U2Ti3Si4 (P21/c): calculated and measured properties

Volume
- calculated, DFT (r2SCAN): 17.67 Å³/atom
- measured: 17.27 Å³/atom (diffraction)